First-principles data

Within GGA-PBEsol, GeSi2O6 [C222] (at 9 GPa) is found to have a lattice constant a of 5.064 Å, a lattice constant b of 8.590 Å, a density of 3.016 g/cm³, a mean distance to the nearest neighbour of 1.619 Å, a shortest distance from Si to its first shell of neighbours of 1.598 Å and a longest distance from Si to its first shell of neighbours of 1.611 Å.

BiLiO₆Te [Imma] (under biaxial strain of +1% in the (001) plane) was studied in r²SCAN, where its lattice constant a equals 7.353 Å, its lattice constant b equals 7.414 Å, its lattice constant c equals 10.31 Å, its density equals 5.195 g/cm³, its mean distance to the nearest neighbour equals 2.012 Å and its shortest distance from O to its first shell of neighbours equals 1.912 Å.

Within GGA-PBEsol, tetragonal Si₂W (under biaxial strain of -1% in the (001) plane) is found to have a lattice constant a of 3.172 Å, a lattice constant c of 7.851 Å, a density of 10.09 g/cm³, a mean distance to the nearest neighbour of 2.594 Å, a shortest distance from W to its first shell of neighbours of 2.594 Å and a longest distance from W to its first shell of neighbours of 2.623 Å. In the lab, unstrained Si2W (tetragonal MoSi2 type, I4/mmm) shows a density of 9.88 g/cm³. In the lab, unstrained Si2W (tetragonal, I4/mmm) shows a = 3.212, c = 7.88 Å.

Within GGA-PBE, Ag5LiF6 [P-3m1] is found to have a lattice constant a of 3.142 Å, a lattice constant c of 19.40 Å, a density of 6.608 g/cm³, a mean distance to the nearest neighbour of 2.400 Å, a shortest distance from Ag to its first shell of neighbours of 2.494 Å and a longest distance from Ag to its first shell of neighbours of 2.524 Å.

Within rev-vdW-DF2, SSe₃Sn₄ [Pm] (at 6 GPa) is found to have a lattice constant a of 4.159 Å, a lattice constant b of 4.067 Å, a lattice constant c of 11.07 Å, a density of 6.593 g/cm³, a mean distance to the nearest neighbour of 2.695 Å and a mean distance from the Sn site to its 5 nearest neighbours of 2.879 Å.

AlGaO₃ [R32] (under biaxial strain of -1% in the (0001) plane) was studied in GGA-PBEsol, where its lattice constant a equals 4.847 Å, its lattice constant c equals 13.32 Å, its density equals 5.318 g/cm³, its mean distance to the nearest neighbour equals 1.888 Å, its shortest distance from Al to its first shell of neighbours equals 1.865 Å and its longest distance from Al to its first shell of neighbours equals 1.975 Å.

CaF₁₂Ni₃Rb₄ [R3̄m] was studied in PBE+U, where its lattice constant a equals 6.108 Å and its lattice constant c equals 30.25 Å.

PtSe₄Zr [P3̄m1] was studied in PBE+D3(BJ), where its lattice constant a equals 3.729 Å, its lattice constant c equals 11.08 Å, its density equals 7.492 g/cm³ and its mean distance to the nearest neighbour equals 2.602 Å.

Within GGA-PBE, CsTlAs2F12 [P-1] (-3.6% biaxial strain in the (001) plane) is found to have a lattice constant a of 5.071 Å, a lattice constant b of 5.078 Å, a lattice constant c of 10.87 Å, a density of 4.333 g/cm³, a mean distance to the nearest neighbour of 1.936 Å and a shortest distance from Tl to its first shell of neighbours of 3.019 Å.

Within rev-vdW-DF2, WMoSTe3 [P3m1] (-2% biaxial strain in the (0001) plane) is found to have a lattice constant a of 3.372 Å, a lattice constant c of 13.75 Å, a density of 8.521 g/cm³, a mean distance to the nearest neighbour of 2.624 Å, a shortest distance from Mo to its first shell of neighbours of 2.440 Å and a longest distance from Mo to its first shell of neighbours of 2.724 Å.

Within GGA-PBEsol, La5YO9 [Cm] is found to have a lattice constant a of 20.07 Å, a lattice constant b of 3.872 Å, a lattice constant c of 5.993 Å, a density of 6.615 g/cm³, a mean distance to the nearest neighbour of 2.351 Å and a β of the conventional cell of 90.12 °.

Within GGA-PBEsol, O₃Re [P6₃22] (under biaxial strain of -1.5% in the (0001) plane) is found to have a lattice constant a of 4.775 Å, a lattice constant c of 4.494 Å, a density of 8.766 g/cm³, a mean distance to the nearest neighbour of 1.882 Å, a shortest distance from Re to its first shell of neighbours of 1.882 Å and a longest distance from Re to its first shell of neighbours of 1.882 Å. When unstrained O3Re (P6322) is measured, a = 4.848, c = 4.48 Å. When unstrained O3Re (Pm-3m) is measured, the density is 7.43 g/cm³.

MoS₄W [Pmma] (at 2 GPa) was studied in PBE+D3(BJ), where its lattice constant a equals 11.84 Å, its lattice constant b equals 3.135 Å, its lattice constant c equals 5.431 Å, its density equals 6.721 g/cm³, its mean distance to the nearest neighbour equals 2.396 Å and its shortest distance from S to its first shell of neighbours equals 2.394 Å.

FeNi₂Pt [Cmmm] was studied in GGA-PBEsol, where its lattice constant a equals 5.119 Å, its lattice constant b equals 7.146 Å, its lattice constant c equals 2.624 Å, its density equals 12.74 g/cm³ and its mean distance to the nearest neighbour equals 2.560 Å.

Within GGA-PBEsol, BaHfO₆SnSr [P4₂/mmc] (under biaxial strain of -3% in the (001) plane) is found to have a lattice constant a of 5.629 Å, a lattice constant c of 8.400 Å, a density of 7.712 g/cm³, a mean distance to the nearest neighbour of 2.176 Å, a shortest distance from Hf to its first shell of neighbours of 1.994 Å and a longest distance from Hf to its first shell of neighbours of 2.100 Å.

MoVS4 [P-3m1] was studied in PBE+D3(BJ), where its lattice constant a equals 3.143 Å, its lattice constant c equals 23.64 Å, its density equals 4.519 g/cm³, its mean distance to the nearest neighbour equals 2.369 Å, its shortest distance from V to its first shell of neighbours equals 2.339 Å and its longest distance from V to its first shell of neighbours equals 2.344 Å.

ZrTiTa2Si2 [Amm2] was studied in r²SCAN, where its lattice constant a equals 4.525 Å, its lattice constant b equals 3.665 Å, its lattice constant c equals 12.24 Å, its density equals 9.118 g/cm³, its mean distance to the nearest neighbour equals 2.602 Å and its shortest distance from Si to its first shell of neighbours equals 2.540 Å.

Within GGA-PBE, Bi₅Hf₃La [P6̄2m] is found to have a lattice constant a of 9.571 Å, a lattice constant c of 4.625 Å, a density of 7.781 g/cm³, a mean distance to the nearest neighbour of 2.884 Å, a shortest distance from Hf to its first shell of neighbours of 2.814 Å and a longest distance from Hf to its first shell of neighbours of 2.889 Å.

Within PBE+D3(BJ), NaNbO₆Sb₂ [P4mm] (at 1 GPa) is found to have a lattice constant a of 3.841 Å, a lattice constant c of 9.648 Å, a density of 5.312 g/cm³, a mean distance to the nearest neighbour of 2.071 Å, a longest distance from Sb to its first shell of neighbours of 2.245 Å and a change in volume of -1.249 %.

BiNaY [I4/mmm] was studied in GGA-PBE, where its lattice constant a equals 4.489 Å, its lattice constant c equals 17.61 Å, its density equals 6.006 g/cm³, its mean distance to the nearest neighbour equals 3.160 Å, its shortest distance from Bi to its first shell of neighbours equals 3.154 Å and its longest distance from Bi to its first shell of neighbours equals 3.412 Å.

NiAl7 [P-6m2] was studied in GGA-PBEsol, where its lattice constant a equals 2.832 Å, its lattice constant c equals 17.59 Å, its density equals 3.365 g/cm³ and its mean distance to the nearest neighbour equals 2.685 Å.

AgCuO₄ [Amm2] (at 2.5 GPa) was studied in GGA-PBEsol, where its lattice constant a equals 4.205 Å, its lattice constant b equals 2.945 Å, its lattice constant c equals 9.757 Å, its density equals 6.471 g/cm³, its mean distance to the nearest neighbour equals 1.963 Å and its shortest distance from Ag to its first shell of neighbours equals 2.015 Å.

MgS₄Zn₃ [Pm3̄m] (at 10 GPa) was studied in GGA-PBEsol, where its lattice constant a equals 4.915 Å, its density equals 4.876 g/cm³, its mean distance to the nearest neighbour equals 2.458 Å, its shortest distance from S to its first shell of neighbours equals 2.458 Å, its longest distance from S to its first shell of neighbours equals 2.458 Å and its change in volume equals -8.437 %.

Within GGA-PBEsol, Mg₅O₆Zn [Cmmm] (at 7.5 GPa) is found to have a lattice constant a of 4.163 Å, a lattice constant b of 12.49 Å, a lattice constant c of 4.163 Å, a density of 4.340 g/cm³, a mean distance to the nearest neighbour of 2.072 Å and a shortest distance from Zn to its first shell of neighbours of 2.081 Å.

C₄Si₂Ta₃Ti₃ [P3m1] was studied in GGA-PBEsol, where its lattice constant a equals 3.093 Å, its lattice constant c equals 17.68 Å, its density equals 8.960 g/cm³, its mean distance to the nearest neighbour equals 2.229 Å, its shortest distance from Ta to its first shell of neighbours equals 2.155 Å and its longest distance from Ta to its first shell of neighbours equals 2.217 Å.

CIn₂Pt₁₀Se [Pmmm] was studied in GGA-PBE, where its lattice constant a equals 4.136 Å, its lattice constant b equals 7.082 Å, its lattice constant c equals 7.722 Å, its density equals 16.68 g/cm³ and its mean distance to the nearest neighbour equals 2.516 Å.

Within GGA-PBE, Ag2PdSn [Pm] (+0.8% uniaxial strain along [100]) is found to have a lattice constant a of 5.276 Å, a lattice constant b of 4.751 Å, a lattice constant c of 5.855 Å, a density of 9.981 g/cm³, a mean distance to the nearest neighbour of 2.843 Å and a shortest distance from Ag to its first shell of neighbours of 2.870 Å.

Fe4SbAs [P4mm] (-1.2% biaxial strain in the (110) plane) was studied in GGA-PBEsol, where its lattice constant a equals 3.733 Å, its lattice constant c equals 5.788 Å, its density equals 8.652 g/cm³, its mean distance to the nearest neighbour equals 2.433 Å, its shortest distance from Fe to its first shell of neighbours equals 2.403 Å and its longest distance from Fe to its first shell of neighbours equals 2.672 Å.

HfZrO4 [I-4m2] was studied in r²SCAN, where its lattice constant a equals 4.003 Å, its lattice constant c equals 10.62 Å, its density equals 6.512 g/cm³, its mean distance to the nearest neighbour equals 2.066 Å, its shortest distance from Hf to its first shell of neighbours equals 2.062 Å and its longest distance from Hf to its first shell of neighbours equals 2.128 Å.

Within GGA-PBEsol, Ga₂InO₆Sc [R3] (at 3 GPa) is found to have a lattice constant a of 5.200 Å, a lattice constant c of 13.67 Å, a density of 6.150 g/cm³, a mean distance to the nearest neighbour of 1.962 Å, a shortest distance from O to its first shell of neighbours of 1.931 Å and a longest distance from O to its first shell of neighbours of 2.246 Å.

Ba₂O₆SnTa [P4/mmm] (under biaxial strain of +1.5% in the (001) plane) was studied in GGA-PBEsol, where its lattice constant a equals 4.165 Å, its lattice constant c equals 16.39 Å, its density equals 7.828 g/cm³, its mean distance to the nearest neighbour equals 2.221 Å and its strain normal to the (001) plane equals -0.752 %.

La₂PdZn [P4/mmm] was studied in GGA-PBE, where its lattice constant a equals 3.758 Å, its lattice constant c equals 7.312 Å, its density equals 7.229 g/cm³ and its mean distance to the nearest neighbour equals 3.210 Å.